Calculated properties

A 2D sheet of In4Te2SeS was studied in DFT-LDA, where its calculated energy gap equals 1.45 eV.
MoPtS4 (P2/m, #10) was studied in DFT-LDA, where its calculated energy gap equals 0.00 eV.
Li3NbS4 (P-43m, #215) was studied in BLYP, where its calculated energy gap equals 2.66 eV.
phenacite-type Ge3N4 was studied in r2SCAN+D3(BJ), where its calculated energy gap equals 2.70 eV.
Within DFT-LDA, IrAl4 (C2/m, #12) (pressure: 10 GPa) is found to have a calculated energy gap of 0.00 eV.
Within AM05, Cu2Sb (P4/nmm, #129) (uniaxially strained by -1.5% along [110], zero transverse strain) is found to have a calculated energy gap of 0.00 eV. Experiment gives unstrained Cu2Sb (P4/nmm) a band gap of 0 eV (a metal, no gap).
In2GaAlO6 (P-6m2, #187) (pressure: 6 GPa) was studied in HSE06@PBE, where its calculated energy gap equals 3.42 eV.
GaNbTe2 (P-3m1, #164) was studied in GGA-PBE, where its calculated energy gap equals 0.00 eV.
PbSiP2 (R3m, #160) was studied in PBE0, where its calculated energy gap equals 1.38 eV.
Within rev-vdW-DF2, WMoS2Se2 (P3m1) (on the lattice of WCrS2Se2) is found to have a calculated energy gap of 0.64 eV. When WMoS2Se2 (alloy, P63/mmc) is measured, the optical gap is 1.74 eV (nanostructure, UV-Vis absorbance).
A 2D sheet of ordered WSe1.5S0.5 was studied in GGA-PBEsol, where its calculated energy gap equals 1.69 eV.
WPBr (P-6m2, #187) was studied in r²SCAN, where its calculated energy gap equals 0.00 eV.